First-principles data

At the DFT (r2SCAN) level, tetragonal Rb$_{5}$KSOTe (space group P4mm) shows a lowest optical phonon frequency at Γ (imaginary shown as negative) of 27.89 cm⁻¹.
According to DFT (r2SCAN), La6P4SeS (space group C2/m) has a DOS within ~0.4 eV of E$_{F}$ of 0.304 states/eV per atom, a highest phonon frequency at q = 0 for the cell used in the calculation of 276.2 cm⁻¹ and a mixing enthalpy with respect to P$\bar{3}$m1 La$_{3}$P$_{2}$S and P$\bar{3}$m1 La$_{3}$P$_{2}$Se of 2.599 meV per atom.
According to mBEEF, rhombohedral KSnSb (space group R3m) has a volume of 37.3 Å³/atom. As measured, KSnSb (P63mc) has a volume of 35.89 Å³/atom (diffraction).
At the PET-OMat-S (machine-learned potential) level, orthorhombic MgZr$_{3}$Pt$_{2}$CuAl$_{2}$ (space group Amm2) shows a volume of 17.9 Å³/atom.
At the r2SCAN-L level, Mg2AuRh (space group Fm-3m) shows a DOS within ~0.2 eV of E$_{F}$ of 0.491 states/eV per atom and a ⟨v$_{F}$⟩ of 6.120 10⁵ m/s.
According to hybrid DFT (HSE06), tetragonal Ti$_{2}$WCu (space group P4/mmm) (fixed Ti$_{2}$WAl cell) has a DOS within ~0.2 eV of E$_{F}$ of 0.777 states/eV per atom and a ⟨v$_{F}$⟩ of 4.080 10⁵ m/s.
At the SevenNet-0 (machine-learned potential) level, monoclinic ZnGaAlS$_{2}$O$_{2}$ (space group C2) shows a formation energy per atom of -1.41 eV atom⁻¹.
At the DFT (r2SCAN) level, Cs2PbH4 (space group I4/mmm) (remark: doubtful) shows a CBM effective mass of 0.06 m_e.
At the DD-RSH-CAM level, trigonal Sn$_{3}$S$_{2}$Se$_{4}$ (space group P3m1) (uniaxial strain ε = +0.5% along [0001]) shows a calculated smallest valence-to-conduction band gap at the same k-point of 1.879 eV.
At the hybrid DFT (HSE06) level, half-Heusler ScAuSn (space group F-43m) (at 2 GPa) shows a calculated smallest valence-to-conduction band gap at the same k-point of 1.786 eV.
According to DD-PBE0, tetragonal CaMgO$_{2}$ (space group P4/nmm) has a calculated smallest valence-to-conduction band gap at the same k-point of 5.827 eV.
At the MACE-MPA-0 (machine-learned potential) level, tetragonal HfPdCuSi$_{2}$ (space group I$\bar{4}$m2) shows a c$_{44}$ of 73.10 GPa, a ν$_{VRH}$ of 0.332, a polycrystalline P-wave velocity of 5.238 km/s, a polycrystalline transverse sound velocity of 2.629 km/s and a Debye temperature from elastic wave velocities of 357.4 K.
At the DFT (r2SCAN) level, orthorhombic Cs$_{2}$AgAs (space group Cmcm) shows an a-axis length of 11.18 Å, a lattice parameter b of 8.185 Å, a cell parameter along the c axis of 6.468 Å, a D$_{calc}$ of 5.036 g cm⁻³, a nearest-neighbor distance averaged over all atoms of 3.154 Å and a mean separation ⟨d⟩ between cesium and its 15 closest neighbors of 4.020 Å.
At the hybrid DFT (HSE06) level, tetragonal NaRbS (space group P4$_{2}$/mmc) shows a calculated band-gap energy of 2.49 eV.
According to mTASK, tetragonal TiPt$_{6}$Pd (space group P4/mmm) (under biaxial strain of -1% in the (001) plane) has a DOS within ~0.2 eV of E$_{F}$ of 0.800 states/eV per atom.
At the r2SCAN+SOC level, Ni3Sn-type Ti$_{3}$In shows a formation energy per atom of -0.19 eV atom⁻¹.
According to DFT (r2SCAN), orthorhombic Sc$_{2}$GaP (space group Cmcm) (under biaxial strain of +1% in the (001) plane) (remark: without LO-TO splitting) has a highest phonon wavenumber at q = 0 (without LO–TO splitting) of 355 cm⁻¹.
According to DFT-PBEsol, monoclinic ordered Zn$_{0.25}$Hg$_{0.75}$S$_{0.25}$Se$_{0.25}$Te$_{0.5}$ (space group Cm) has a formation energy per atom of -0.25 eV atom⁻¹.
At the PBEsol+U level, trigonal ordered Mg$_{0.5}$Zn$_{0.5}$S (space group P3m1) (uniaxial strain ε = +3% along [1$\bar{1}$00]) shows a calculated smallest valence-to-conduction band gap at the same k-point of 2.503 eV.
According to WC, Mg3Ir2RhIn3 (space group P-62m) has a DOS within ~0.2 eV of E$_{F}$ of 0.472 states/eV per atom.
At the DFT (r2SCAN) level, K4Rb2Au4BrCl (space group I-4m2) shows a formation energy per atom of -0.90 eV atom⁻¹.
According to DFT (LDA), Ag5Sn (space group R32) has a lowest optical phonon frequency at Γ (imaginary shown as negative) of 70.02 cm⁻¹.
According to HSE06+D3(BJ), trigonal HfPtSSe$_{3}$ (space group P3m1) (at 1.5 GPa) has a calculated smallest valence-to-conduction band gap at the same k-point of 1.547 eV.
According to WC, trigonal Rb$_{2}$KCl$_{3}$ (space group P$\bar{3}$m1) (fixed Rb$_{2}$KBr$_{3}$ cell) has a calculated smallest valence-to-conduction band gap at the same k-point of 4.678 eV.